Calculated properties

## K3Ta2AsSe11 (Cc, No. 9)
GGA-PBE results
cell volume per atom: 30.1 Å³/atom
measured: volume 27.78 Å³/atom (diffraction)

## KNb3O8 (Cmcm, No. 63)
vdW-DF-cx results
cell volume per atom: 15.1 Å³/atom
measured: volume 14.91 Å³/atom (diffraction)

## CsCu2I3 (Cmcm, No. 63)
GGA-PBEsol results
cell volume per atom: 33.5 Å³/atom
measured: volume 35.30 Å³/atom (diffraction)

## α-Zn3P2
GGA-PBE results
cell volume per atom: 18.8 Å³/atom
measured: volume 18.59 Å³/atom (diffraction)

## FeB-type YPt
rev-vdW-DF2 results
cell volume per atom: 21.9 Å³/atom

## 1T-SnS2
LAK results
cell volume per atom: 24.5 Å³/atom

## demicheleite-(Cl) (BiSCl)
optB86b-vdW results
cell volume per atom: 25.7 Å³/atom
measured: volume 25.33 Å³/atom (diffraction)

## rhombohedral CsGeBr3 (R3m)
MS2 results
cell volume per atom: 35.6 Å³/atom

## Cs2CO3 (P21/c)
r²SCAN results
cell volume per atom: 21.2 Å³/atom
measured: volume 21.21 Å³/atom (diffraction)

## corundum-type V2O3
r²SCAN results
cell volume per atom: 10.0 Å³/atom
measured: volume 9.88 Å³/atom (diffraction)

## shandite Co3Sn2S2
r2SCAN+rVV10 results
cell volume per atom: 15.2 Å³/atom
measured: volume 15.54 Å³/atom (diffraction)

## MgCu2 (Fd-3m, No. 227)
rVV10 results
cell volume per atom: 14.7 Å³/atom
measured: volume 14.42 Å³/atom (diffraction)

## BaV6O11 (P63/mmc)
HSE06+D3 results
cell volume per atom: 10.6 Å³/atom

## NaCl-type AgF
RPBE results
cell volume per atom: 17.2 Å³/atom
measured: volume 14.89 Å³/atom (diffraction)

## NiTa2O6 (P4_2/mnm, No. 136)
PBE+U results
cell volume per atom: 11.7 Å³/atom
measured: volume 11.33 Å³/atom (diffraction)

## cubic perovskite KMnF3 (Pm-3m)
r²SCAN results
cell volume per atom: 14.7 Å³/atom
measured: volume 14.68 Å³/atom (240 K, diffraction)

## PbO-type FeTe
RPBE results
cell volume per atom: 33.5 Å³/atom
measured: FeTe (P63/mmc): volume 17.67 Å³/atom (diffraction)

## sulvanite-type Cu3NbS4
GGA-PBE results
cell volume per atom: 21.3 Å³/atom
measured: volume 20.80 Å³/atom (294 K, diffraction)

## Nb2CAs MAX phase (P6_3/mmc, No. 194)
r2SCAN-L results
cell volume per atom: 14.5 Å³/atom

## Ti2GeC MAX phase (P63/mmc)
PBEsol, at 300 K with vibrations, on the crystal relaxed again in that results
cell volume per atom: 13.1 Å³/atom

## SrHI3O9 (P2_1/c, No. 14)
r²SCAN results
cell volume per atom: 15.0 Å³/atom

## PbVO3Cl (Pnma, No. 62)
PBE0 results
cell volume per atom: 17.0 Å³/atom

## marcasite-type RuP2 (Pnnm, No. 58)
optB86b-vdW results
cell volume per atom: 14.6 Å³/atom
measured: volume 14.42 Å³/atom (diffraction)

## MoOCl2 (C2/m, No. 12)
PBE0 results
cell volume per atom: 22.3 Å³/atom